Simulation summary

Task: estimate the r²SCAN-L result for PbCa2SrTeSe3 (No. 6).
Answer: cell volume per atom 29.6 Å^3/atom

Q: What does SOGGA give for Ni3Pt (No. 166)?
A: The cell volume per atom is 11.8 Å^3/atom.

Task: estimate the hybrid DFT (HSE06) result for ScFeAu4 (P4/mmm).
Answer: cell volume per atom 17.3 Å^3/atom

Task: estimate the DFT (PBEsol) result for Zn2PtTi3 (No. 99).
Answer: cell volume per atom 15.2 Å^3/atom

Q: What does DFT (r2SCAN) give for Rh3Ru (No. 139)?
A: The cell volume per atom is 13.7 Å^3/atom.

Q: What does revTPSS give for Sc2SiTe (No. 160)?
A: The cell volume per atom is 22.9 Å^3/atom.

Q: What does hybrid DFT (HSE06) give for magnesium cyanamide (No. 166)?
A: The cell volume per atom is 10.9 Å^3/atom.

Q: What does DFT-LDA give for anti-rutile dititanium nitride?
A: The cell volume per atom is 11.8 Å^3/atom.
When it is measured, the volume is 12.37 Å³/atom (diffraction).

Task: estimate the DFT-LDA result for AgCaSeCl (No. 166).
Answer: cell volume per atom 22.6 Å^3/atom

Task: estimate the vdW-DF-C09 result for Al4Ir6VTa (No. 139) (+2.4% [001] uniaxial strain).
Answer: cell volume per atom 14.1 Å^3/atom

Q: What does DFT-LDA give for Al2TiRu3 (No. 164)?
A: The cell volume per atom is 13.2 Å^3/atom.

Q: What does optB86b-vdW give for PtS (P42/mmc) (-0.8% biaxial strain in the (110) plane)?
A: The cell volume per atom is 18.7 Å^3/atom.
Measurements on unstrained PtS (P42/mmc) find a volume of 18.36 Å³/atom (diffraction).

Task: estimate the DFT (r2SCAN) result for CoDySi3 (No. 107).
Answer: cell volume per atom 15.4 Å^3/atom

Task: estimate the PET-OMat-S (machine-learned potential) result for Ba2ZnCuP2 (P-6m2).
Answer: cell volume per atom 24.5 Å^3/atom

Task: estimate the DFT-LDA result for W4C2SiGe (No. 187).
Answer: cell volume per atom 12.8 Å^3/atom

Task: estimate the MACE-MPA-0 (machine-learned potential) result for Zr3MgAs (No. 221).
Answer: cell volume per atom 25.6 Å^3/atom